Calculated properties

At the hybrid DFT (HSE06) level, BiOF [No. 62] shows a calculated electronic band gap of 4.6 eV. In experiments on BiOF (P4/nmm), the optical gap is 3.67 eV (from a Tauc plot for an indirect gap, at an unstated temperature, by diffuse reflectance, on a powder).

According to r2SCAN+U, K2LiCoF6 [Fm-3m] has a maximum spin polarization of the current over all directions of 0.0 %, a max. AM spin splitting of 0.00 eV and an avg. altermagnetic splitting ΔE_avg of 0.000 eV.

According to hybrid DFT (HSE06), PtAuSe3 [C2/m] has a calculated minimum direct band gap of 1.45 eV.

According to DFT (r2SCAN), K3Mn2P2F [No. 139] has a density of 2.81 g cm⁻³, a signed distance to the hull of all other phases (positive above) of 33 meV/atom and a cohesive energy of 3.30 eV atom⁻¹.

At the DFT (r2SCAN) level, GdAgCuI5 [No. 5] shows a largest atom-resolved magnetic moment of 7.00 μB, a μ0M of 0.27 T and a min(E_non-FM) − EFM of 0.0 meV per magnetic atom.

At the hybrid DFT (HSE06) level, C3S2Cl4 [No. 63] shows a calculated electronic band gap of 2.4 eV.

At the DFT (r2SCAN) level, NaSnSb [No. 186] shows a density of 4.57 g cm⁻³, a signed distance to the hull of all other phases (positive above) of -16 meV/atom and a cohesive energy of 2.61 eV atom⁻¹.

At the hybrid DFT (HSE06) level, Hg2BrCl [P213] shows a calculated minimum direct band gap of 3.43 eV.

At the DFT (r2SCAN) level, Lu3TaO7 [No. 20] shows a calculated electronic band gap of 3.8 eV.

According to DFT (r2SCAN), Y2C2As [C2/m] has a magnetization M of 0.0 μB per atom.

At the DFT (r2SCAN) level, TiV2H6 [No. 139] shows a calculated electronic band gap of 0.0 eV.

According to DFT (PBEsol), ReSb2O5 [No. 5] has a magnetization M of 0.0 μB per atom.